* Pr2Ag2O5 in C2/m: DFT-PBEsol theoretical density 7.801 g/cm³, average nearest-neighbor distance ⟨dNN⟩ 2.152 angstrom, a-axis length 12.26 angstrom, b-axis length 4.164 angstrom, lattice parameter c 5.040 angstrom, conventional unit cell angle β 107.2 degrees
* Ag2GeS3 in Cmc21: rMS-RPBEl theoretical widest gap in the density of states around EF 0.812 eV, theoretical ε(lowest unoccupied) − ε(highest occupied) 0.812 eV [experiment: band gap 1.98 eV (optical absorption edge)]
* D022 TaAl3 in I4/mmm, Li substituting for Al (site 1 of 2), 1 in 27: PET-OMAD-S (machine-learned potential) substitution energy E_sub 0.60 eV
* Ba2LaRuO6 in P-1, Zr substituting for La, 1 in 4: r²SCAN+D3(BJ) (remark: not the ground state; doubtful: it includes the strain energy of another functional's geometry) substitution energy E_sub -1.19 eV
* Sc3HfZr2Ir6 in Cmmm: optB88-vdW (remark: doubtful: it includes the strain energy of another functional's geometry) enthalpy of formation -1.02 eV per atom
* Sc7In in Fm-3m, Hf substituting for Sc (next to 2 In and 10 Sc), 1 in 28: DFT-HSE06 (remark: doubtful: the average over energy may be far from the value at the Fermi level itself, and can even change the other way) DOS near EF (about ±0.4 eV) 0.890 states/eV per atom
* YZr2N3 in P-3m1, Sc-on-Zr substitution, 1 out of 8: rev-vdW-DF2 DOS near EF (about ±0.4 eV) 0.267 states/eV per atom
* Al3P2As in Cmc21, Pb substituting for Al (site 2 of 3), 1 in 36: DFT-r2SCAN a-axis length 3.930 angstrom, b-axis length 20.40 angstrom, lattice parameter c 6.447 angstrom, average distance from the dopant site to its 4 nearest neighbors 2.699 angstrom, ΔV/V (per-atom volumes) 1.093 %